{"formula": "Ca2Pt5AuAl4", "sg": "Cmmm, orthorhombic", "xc": "HSE06", "remark": "without LO-TO splitting", "top zone-centre optical mode [cm^-1]": 427}
{"formula": "Cd3Pb2STe4", "sg": "R3m, rhombohedral", "case": "constrained to the Cd3Hg2STe4 lattice", "xc": "PET-OMAD-S (machine-learned potential)", "remark": "without LO-TO splitting", "top zone-centre optical mode [cm^-1]": 209}
{"formula": "Mo2NiAl3", "sg": "R-3m", "xc": "r2SCAN", "remark": "without LO-TO splitting", "top zone-centre optical mode [cm^-1]": 594}
{"formula": "LaZnPN", "sg": "R3m, rhombohedral", "xc": "HSE06", "remark": "without LO-TO splitting", "top zone-centre optical mode [cm^-1]": 565}
{"formula": "LaAgZnAs2", "sg": "P3m1", "xc": "r2SCAN", "remark": "without LO-TO splitting", "top zone-centre optical mode [cm^-1]": 187}
{"formula": "PtPdTe4", "sg": "P21/c, monoclinic", "xc": "rVV10", "remark": "without LO-TO splitting", "top zone-centre optical mode [cm^-1]": 145}
{"formula": "Ag2O3", "sg": "Fdd2, orthorhombic", "case": "(100)-plane biaxial strain: -2%", "xc": "HSE06", "remark": "without LO-TO splitting", "top zone-centre optical mode [cm^-1]": 625}
{"formula": "Ba3BiO", "sg": "Pm-3m", "xc": "PET-OMAD-S (machine-learned potential)", "remark": "without LO-TO splitting", "top zone-centre optical mode [cm^-1]": 195}
{"formula": "KGaGe", "sg": "P63/mmc", "case": "on the lattice of KGaSi", "xc": "PBEsol", "remark": "without LO-TO splitting", "top zone-centre optical mode [cm^-1]": 293}
{"formula": "In4AlSb3P2", "sg": "Cm", "case": "+1% biaxial strain in the (001) plane, other dimensions held", "xc": "r2SCAN", "remark": "without LO-TO splitting", "top zone-centre optical mode [cm^-1]": 394}
{"formula": "In2CdF4", "sg": "I4/mmm, tetragonal", "xc": "rVV10", "remark": "without LO-TO splitting", "top zone-centre optical mode [cm^-1]": 349}
{"formula": "BN", "sg": "F-43m", "case": "+2.25% shear strain between [110] and [001]", "xc": "PBEsol", "remark": "without LO-TO splitting", "top zone-centre optical mode [cm^-1]": 1077, "experiment": "unstrained BN (zinc blende, F-43m): highest zone-centre phonon = 1055 cm⁻¹ (UV Raman)"}
{"formula": "Cu3Au-type TiPt3", "xc": "HSE06", "remark": "without LO-TO splitting", "top zone-centre optical mode [cm^-1]": 173}
{"formula": "Ca2BiNbO6", "sg": "R-3, rhombohedral", "xc": "PBEsol", "remark": "without LO-TO splitting", "top zone-centre optical mode [cm^-1]": 720}
{"formula": "Cd3ZnS3Te", "sg": "P3m1, trigonal", "case": "(0001)-plane biaxial strain: -3%", "xc": "Stillinger-Weber (force field)", "remark": "without LO-TO splitting", "top zone-centre optical mode [cm^-1]": 443}
{"formula": "MgScPt", "sg": "Cmcm, orthorhombic", "case": "(001)-plane biaxial strain: -4.5%", "xc": "HSE06", "remark": "without LO-TO splitting", "top zone-centre optical mode [cm^-1]": 357}